DFT results

## BaLa4Ti4O15 (space group P-3c1)
HSE06 results
theoretical lowest direct bandgap: 4.23 eV
theoretical fundamental gap including spin–orbit effects: 4.20 eV
experiment: band gap 3.85 eV (powder, diffuse reflectance onset)

## LaMgGa<sub>2</sub>Al<sub>2</sub> (space group P-3m1)
r2SCAN results
CIELAB lightness L*: 83
colour parameter a*: 1
b* (CIELAB color): 3
CIE 1976 a,b chroma: 4

## Sc<sub>2</sub>GaTe (space group Cmcm)
r2SCAN results
unscreened free-electron (Drude) plasma energy: 2.59 eV
minimum unscreened ħω_p over polarizations: 1.73 eV
lowest bulk plasmon energy: 15.65 eV
α<sub>s</sub> (opaque sample): 56 %
VLT (10 nm film): 42 %
bandwidth of hyperbolic dispersion: 0.00 eV

## AgZn2In2 (space group P4/mbm)
r2SCAN results
interband ε<sub>2</sub> at 0.5 eV: 101
interband ε<sub>2</sub> at 0.75 eV: 74
interband ε<sub>2</sub> at 1 eV: 61
interband ε<sub>2</sub> at 1.25 eV: 45
interband ε<sub>2</sub> at 1.5 eV: 35
interband ε<sub>2</sub> at 2 eV: 18

## C<sub>6</sub>H<sub>5</sub>BF<sub>2</sub>O<sub>2</sub> (space group P2<sub>1</sub>/c)
r2SCAN+rVV10 results
average QTAIM charge of C: 0.06 e
average QTAIM charge of H: 0.32 e
average QTAIM charge of B: 2.31 e
average QTAIM charge of O: -1.44 e
average QTAIM charge of F: -0.70 e

## Ba2Pt8P (space group Amm2)
r2SCAN results
elastic constant C<sub>11</sub>: 244 GPa
elastic constant C<sub>12</sub>: 120 GPa
elastic constant C<sub>13</sub>: 114 GPa
elastic constant C<sub>22</sub>: 186 GPa
elastic constant C<sub>23</sub>: 99.1 GPa
elastic constant C<sub>33</sub>: 212 GPa

## BaCaGa<sub>4</sub> (space group Immm)
r2SCAN results
450 nm reflectance: 41 %
550 nm reflectance: 32 %
633 nm reflectance: 49 %
650 nm reflectance: 50 %

## Bi<sub>2</sub>CoMnO<sub>6</sub> (space group C2/c)
r2SCAN+U shifted to the HSE06 gap results
theoretical onset energy in excess of the band gap E<sub>g</sub>: 0.56 eV
E<sub>onset</sub> (direct absorption, α = 10/μm): 2.94 eV
direct absorption coefficient at 589 nm: 0.00 per μm
ideal PCE at 0.5 μm absorber thickness (direct transitions only): 9.3 %

## PdPt2Au (space group R-3m)
r2SCAN results
μ_Pd: 0.39 μ_B
μ_Pt: 0.20 μ_B

## HfNiPdPt (space group Pmmm)
r2SCAN results
Hf 5d PDOS at E<sub>F</sub> (states/eV/Hf atom): 0.072
Ni 3d PDOS at E<sub>F</sub> (states/eV/Ni atom): 0.086
Pd 4d PDOS at E<sub>F</sub> (states/eV/Pd atom): 0.027
Pt 5d PDOS at E<sub>F</sub> (states/eV/Pt atom): 0.026

## HfTa<sub>2</sub>Cr<sub>8</sub>Al (space group P3m1)
r2SCAN results
electronic density of states N(E<sub>F</sub>) with SO coupling: 0.63 per eV per atom
SOC-corrected cohesive energy: 4.29 eV/atom

## CaBeTeO5 (space group C2/c)
r2SCAN results
Be quadrupolar coupling magnitude: 0.120 MHz
highest pure quadrupole resonance frequency of beryllium: 0.060 MHz
principal component of the electric field gradient at the tellurium site: 14.8 ×10²¹ V/m²
Te quadrupolar asymmetry parameter η<sub>Q</sub>: 0.23